{"compound": "tetragonal KMgSb (potassium magnesium antimonide)", "space_group": "P4/nmm, No. 129", "method": "PBEsol", "crystal density [g/cm^3]": 3.274, "⟨dNN⟩ [Å]": 3.141, "lattice parameter along the a axis [Å]": 4.782, "cell length c [Å]": 8.213, "mean bond length between the Mg site and its 4 nearest neighbours [Å]": 2.915, "expt.": "a = 4.812, c = 8.202 Å (diffraction)"}
{"compound": "tetragonal intermetallic Mg6InSn", "space_group": "P4/mmm, No. 123", "method": "PBEsol", "bulk modulus [GPa]": 44}
{"compound": "tetragonal Ca3SnSe4 (calcium tin selenide)", "space_group": "P4/mmm, No. 123", "system": "under biaxial strain of -2.4% in the (001) plane, other dimensions fixed", "method": "PBEsol", "E(ε) − E(0) [meV per atom]": 14.45, "average in-plane stress (tensile positive) [GPa]": -4.019}
{"compound": "monoclinic intermetallic Ca2AuZn3", "space_group": "Cm, No. 8", "method": "BEEF-vdW", "remark": "doubtful: it includes the strain energy of another functional's geometry", "heat of formation [eV atom⁻¹]": -0.4}
{"compound": "tetragonal ZnIn2GeN4", "space_group": "I-42m, No. 121", "method": "r2SCAN", "remark": "without LO-TO splitting", "ω_max(Γ) [cm⁻¹]": 698}
{"compound": "ZrZnAl2", "space_group": "P4/mmm", "method": "OFR2", "volume [Å^3/atom]": 16}
{"compound": "tetragonal ordered Ga0.5Al0.5N", "space_group": "P4/mmm, No. 123", "system": "12 GPa", "method": "PET-OMat-S (machine-learned potential)", "volume [Å^3/atom]": 9}
{"compound": "trigonal VWS2Te2", "space_group": "P3m1, No. 156", "method": "r²SCAN+rVV10", "minimum optical phonon frequency ω_min at the Γ point (imaginary modes negative) [cm⁻¹]": 22.81}
{"compound": "trigonal SrRuTeO6", "space_group": "P312, No. 149", "system": "-2.4% strain along the [0001] axis, no transverse cell relaxation", "method": "r2SCAN", "minimum optical phonon frequency ω_min at the Γ point (imaginary modes negative) [cm⁻¹]": 134.9}
{"compound": "BaSrAgBi", "space_group": "F-43m", "method": "rSCAN", "calculated E_gap [eV]": 0.2}
{"compound": "orthorhombic AgCu2PS4", "space_group": "Pmn21, No. 31", "system": "+0.8% [010] uniaxial strain", "method": "r2SCAN", "static relative permittivity": 10}
{"compound": "orthorhombic Y2Ti3MnAl4C2", "space_group": "Fmmm, No. 69", "method": "PBEsol", "remark": "not the ground state", "near-Fermi-level density of states (DOS, window half-width ≈ 0.4 eV) [states/eV per atom]": 0.635, "spin polarization around the Fermi energy [%]": 13.01, "polycrystalline shear modulus in the Voigt-Reuss-Hill approximation [GPa]": 66.88, "Young's modulus (Voigt–Reuss–Hill average) [GPa]": 167.5, "largest atomic spin magnetic moment [μB]": 1.470, "Poisson's ratio (Voigt–Reuss–Hill average)": 0.252}
{"compound": "triclinic KB3S5", "space_group": "P1, No. 1", "system": "-1.2% [010] uniaxial strain", "method": "BEEF-vdW", "E(ε) − E(0) [meV per atom]": 1.444, "σ_uniaxial (tensile > 0) [GPa]": -1.554}
{"compound": "zinc-blende ZnS", "space_group": "F-43m", "system": "-3% uniaxial strain along [001], other dimensions held", "method": "r²SCANh", "calculated E_gap [eV]": 3.5, "expt.": "unstrained ZnS (β, zincblende, F-43m): band gap 3.84 eV"}
{"compound": "2H-gallium(II) sulfide", "method": "HSE06+D3", "minimum optical phonon frequency ω_min at the Γ point (imaginary modes negative) [cm⁻¹]": 24.90}
{"compound": "rhombohedral TlScF6 (thallium scandium fluoride)", "space_group": "R-3, No. 148", "method": "HISS", "calculated minimum direct band gap [eV]": 7.844}
{"compound": "rhombohedral LiAlS2 (lithium aluminum disulfide)", "space_group": "R-3m, No. 166", "method": "PBEsol", "remark": "doubtful", "hole conductivity effective mass (directional harmonic mean) [m₀]": 0.762}
{"compound": "cubic Sc3GaO (scandium gallium oxide)", "space_group": "Pm-3m, No. 221", "method": "SevenNet-l3i5 (machine-learned potential)", "remark": "without LO-TO splitting", "ω_max(Γ) [cm⁻¹]": 370}
{"compound": "orthorhombic intermetallic Zr2CoIr3In2", "space_group": "C222, No. 21", "system": "+1% (010) biaxial strain", "method": "r2SCAN", "lattice parameter along the a axis [Å]": 6.163, "b-axis length [Å]": 7.087, "cell length c [Å]": 6.166, "crystal density [g/cm^3]": 12.92, "⟨dNN⟩ [Å]": 2.798, "minimum distance from Ir to its nearest neighbors [Å]": 2.787}
{"compound": "cubic TiCu2Si (titanium copper silicide)", "space_group": "F-43m, No. 216", "method": "PBEsol", "heat of formation [eV atom⁻¹]": -0.2}
{"compound": "hexagonal Mg3BN3 (magnesium boron nitride)", "space_group": "P63/mmc, No. 194", "system": "-1% (0001) biaxial strain", "method": "GLLB-SC", "calculated minimum direct band gap [eV]": 3.576}
{"compound": "monoclinic ordered ZnSnAs1.5Sb0.5", "space_group": "C2, No. 5", "system": "-0.8% (001) biaxial strain", "method": "SG4", "calculated E_gap [eV]": 0.0}
{"compound": "tetragonal intermetallic Hf3ZnAl2", "space_group": "P4/mmm, No. 123", "method": "HSE06", "calculated E_gap [eV]": 0.0}
{"compound": "CuF3", "space_group": "P6322", "method": "PBEsol", "volume [Å^3/atom]": 11}
{"compound": "trigonal SrAg2Te2 (strontium silver telluride)", "space_group": "P-3m1, No. 164", "method": "PBEsol", "minimum optical phonon frequency ω_min at the Γ point (imaginary modes negative) [cm⁻¹]": 31.92}
{"compound": "monoclinic Al3GaGeAs2Se", "space_group": "Cm, No. 8", "method": "r2SCAN", "calculated E_gap [eV]": 1.5}
{"compound": "W2Mo2S7Se", "space_group": "P3m1", "system": "+0.75% biaxial strain in the (0001) plane", "method": "GFN1-xTB (tight binding)", "remark": "doubtful: it relaxed to a cell whose proportions differ from the given one's by over 8%", "calculated minimum direct band gap [eV]": 0.730}
{"compound": "trigonal Rb3ClBr2", "space_group": "P-3m1, No. 164", "method": "LDA", "electron effective mass m* [m₀]": 0.38}
{"compound": "Te2Se", "space_group": "R3m", "system": "-2.4% biaxial strain in the (0001) plane", "method": "r²SCAN+rVV10", "E(ε) − E(0) [meV per atom]": 9.520, "average in-plane stress (tensile positive) [GPa]": -2.091}
{"compound": "rhombohedral KLuO2 (potassium lutetium oxide)", "space_group": "R3m, No. 160", "method": "r2SCAN", "remark": "without LO-TO splitting", "ω_max(Γ) [cm⁻¹]": 503}
{"compound": "orthorhombic intermetallic Ta7Mo", "space_group": "Cmmm, No. 65", "method": "EAM (force field)", "volume [Å^3/atom]": 18}
{"compound": "cubic intermetallic GaPd2Cu", "space_group": "Fm-3m, No. 225", "method": "MACE-MPA-0 (machine-learned potential)", "minimum optical phonon frequency ω_min at the Γ point (imaginary modes negative) [cm⁻¹]": 126.2}